Formula	Symmetry	System	Functional	Remark	Result	observed
Lu2C3N6	R-3c	[1-100] axis strained uniaxially by +0.8%	GGA-PBEsol	-	frequency of the lowest Γ-point optical mode (negative values denote imaginary frequencies) 52.93 cm^-1; ε_∞ (isotropic average) 3.940; static refractive index n(0) averaged over directions 1.985	-
NaBTiO4	I-4	-	GGA-PBEsol	-	static dielectric constant κ 8.1	-
Hf2Zr3MoN6	P-62m	-	GGA-PBEsol	-	calculated electronic band gap 0.00 eV	-
SrO2	C2/c	-2.25% (001) biaxial strain	GGA-PBEsol	without LO-TO splitting	top zone-centre optical mode 908 cm^-1	unstrained SrO2 (I4/mmm): highest zone-centre phonon 865 cm⁻¹ (powder, Raman)
CaCdO2	R-3m	-	GGA-PBEsol	-	calculated electronic band gap 1.85 eV	Cd0.5Ca0.5O (alloy, Fm-3m): optical gap 2.83 eV
MgCu2Sn	P4/mmm	-	r²SCAN	-	N(E) within ~0.2 eV of E_F 0.283 states/eV per atom	-
delta-WN	P-6m2	+2% biaxial (10-10) strain at constant perpendicular cell length	SevenNet-0 (machine-learned potential)	without LO-TO splitting	top zone-centre optical mode 259 cm^-1	-
CdPbSe2	P4/mmm	-	DFT-LDA	-	N(E) within ~0.4 eV of E_F 0.212 states/eV per atom	-
wurtzite CdO	-	+2% uniaxial deformation along [1-100], cell otherwise fixed	PBE0	-	calculated electronic band gap 1.74 eV	unstrained CdO (rocksalt, Fm-3m): band gap 0.84 eV (300 K, indirect)
BeHg4Se5	I-4	-	r²SCAN	without LO-TO splitting	top zone-centre optical mode 436 cm^-1	-
Sc2HfPt2	P-3m1	-	PET-MAD-S 1.6 (machine-learned potential)	without LO-TO splitting	top zone-centre optical mode 246 cm^-1	-
CdHgSeTe	R3m	-	PET-OMAD-S (machine-learned potential)	-	frequency of the lowest Γ-point optical mode (negative values denote imaginary frequencies) 18.23 cm^-1	-
Y2Co2RhPb	C2/m	-	GGA-PBEsol	-	ρ_calc 9.443 g/cm³; average distance from each atom to its closest neighbor 2.743 Å; a 8.794 Å; b 5.330 Å; c 5.437 Å; β (conventional cell) 123.3 degrees	-
Mn2Ni3Ag	P4/mmm	-	GGA-PBEsol	-	ρ_calc 8.895 g/cm³; average distance from each atom to its closest neighbor 2.465 Å; a 2.910 Å; c 8.680 Å; average nearest-neighbor distance at the 12-coordinate Mn site 2.599 Å	-
Ti4IrAg	P4/mmm	under 8 GPa	GGA-PBEsol	-	N(E) within ~0.2 eV of E_F 0.511 states/eV per atom	-
Cd2Zn4SeS5	P1	[001] axis strained uniaxially by +3%	PBEsol+D3	-	V/N 20.9 A^3/atom	-